Simulation summary

Compound  Space group  System  Functional  Remark  Result  experiment
Ca3HfZr2N6  C2/m  S substituting for N (next to 3 Ca, 2 Hf and 1 Zr), 1 in 18  r2SCAN  -  unit cell dimension a 14.82 Å; b 3.328 Å; lattice constant c 6.828 Å; mean dopant–neighbour distance over the 6 closest atoms 2.554 Å; lattice volume change on a per-atom basis 2.638 %  -
ordered Rb0.5Li0.5Cl  Cmcm, #63  neutral Rb-site vacancy, 48-atom simulation cell  r2SCAN  -  average displacement of first-nearest-neighbor atoms away from the defect site 0.047 Å; displacement d_max of the most displaced host atom 0.267 Å  -
AgCsPSe3  P2_1/c, #14  -  r2SCAN  -  unit cell dimension a 6.866 Å; b 12.67 Å; lattice constant c 10.44 Å  a = 6.807, b = 12.517 Å (single crystal, 296 K, single-crystal X-ray diffraction, on the paper's own axes)
Ag2HgGeSe3Te  Cm  (010) surface, 4.2 Å film  LDA  -  valence band maximum below the vacuum level 5.74 eV  -
Sc2YN  R-3m, #166  neutral Y-on-Sc antisite, 36-site supercell, all Δμ = 0 relative to the elemental phases  LDA  doubtful: it includes the strain energy of another functional's geometry  E_form 0.25 eV  -
CuPd (10-10) surface  R-3m, #166  slab thickness = 9.3 Å  HSE06  -  computed bandgap energy 0.00 eV  bulk CuPd (Pm-3m): band gap = 0 eV (metallic, no gap)
NiPtO2 (11-20) surface  R-3m, #166  slab thickness = 8.5 Å  PBEsol+DMFT  not the ground state  max. long-lived d moment (PM state) 1.770 μ_B; highest instantaneous on-site magnetic moment of the d electrons 1.853 μ_B  -
NiPtTa4 (101) surface  P4/mcc, #124  slab thickness = 3.9 Å  r2SCAN+rVV10  -  D(E) averaged from about 0.2 eV below to about 0.2 eV above E_F 1.104 states/eV per atom  -